Calculated properties

formula & symmetry & system & functional & cell volume per atom [Å3/atom] & experiment \\
\hline
ZnAlON & #33 & - & r²SCAN & 11.1 & - \\
CsCl-type LaZn & - & - & r²SCAN+rVV10 & 26.0 & volume = 26.37 Å³/atom (diffraction) \\
As8Se3 & R-3m & - & r²SCAN+D4 & 22.8 & - \\
Pd$_4$Cu$_3$Ga$_2$ & #139 & - & r²SCAN & 13.5 & - \\
Ti$_6$C$_2$N & #12 & - & r²SCAN & 13.0 & - \\
RaV$_2$O$_6$ & #62 & - & r²SCAN & 14.3 & - \\
CoNi & #166 & - & r²SCAN & 10.6 & - \\
Ba$_{16}$Cu$_{31}$InO$_{32}$ & #12 & - & HSE06 & 16.9 & - \\
Li$_2$ZrO$_3$ (lithium zirconium oxide) & #15 & - & r²SCAN+rVV10 & 10.2 & - \\
Zr$_{10}$Hg$_3$Sb$_3$ & #189 & - & r²SCAN & 22.4 & - \\
double perovskite Sr$_2$CaWO$_6$ & #14 & - & HSE06 & 13.8 & volume = 13.84 Å³/atom (293 K, diffraction) \\
YScSb & #129 & - & r²SCAN & 25.7 & - \\
Pd$_3$Cu$_3$Ga$_2$ & #47 & - & r²SCAN & 13.4 & - \\
Mg$_8$Sc$_{15}$InO$_{32}$ & #166 & - & r²SCAN0 & 11.8 & - \\
Sm$_2$Mn$_2$Fe$_{15}$ & #166 & - & r²SCAN & 14.2 & - \\
Ca$_2$CuGa & #11 & - & r²SCAN+rVV10 & 24.8 & - \\
AgAlSnSe4 & I-4 & - & HSE06+D3 & 25.6 & - \\
EuNiSi$_3$ & #107 & - & r²SCAN & 16.3 & - \\
La$_2$Mg$_7$ & #166 & - & r²SCAN+rVV10 & 26.8 & - \\
YMg$_6$Zr & #123 & - & r²SCAN+rVV10 & 23.5 & - \\
Mg8Ga16Si8SbAs31 & Cm & - & r²SCANh & 23.2 & - \\
Rb$_2$O$_2$ (dirubidium peroxide) & #71 & no spin & r²SCAN+U & 22.1 & - \\
CuHgInTe$_3$ & #122 & - & HSE06 & 32.1 & - \\
La2MgNiO6 & C2/m & - & r²SCAN+U & 11.4 & - \\